Computed values

HSEsol run on Cu3AsS4 [Pm] finished: calculated bandgap energy = 0.00 eV; vs observed: Cu3AsS4 (Pmn21): band gap = 1.24 eV
PBEsol+DMFT run on Co-Al compound Co5Al [P-62m], +2% biaxial strain in the (0001) plane, other dimensions held finished: calculated bandgap energy = 0.00 eV
GW (G0W0 from r²SCAN) run on C5RuSe5 [C2/c] finished: calculated bandgap energy = 2.18 eV
rev-vdW-DF2 run on ordered Ti0.5Hf0.5SnS4 [P2/m] finished: calculated bandgap energy = 0.00 eV
HSE run on SbBSe [R-3m] finished: calculated bandgap energy = 0.00 eV
B3PW91 run on PS2 [C2/m], on the lattice of AsS2 finished: calculated bandgap energy = 1.78 eV
HSE06+D3 run on C4Cl3CoO4Si [R3], at 1.5 GPa finished: calculated bandgap energy = 5.35 eV
HSE run on LiAlSe2 [Cm] finished: calculated bandgap energy = 1.73 eV; vs observed: LiAlSe2 (Pna21): band gap = 3.6 eV (powder, optical band gap)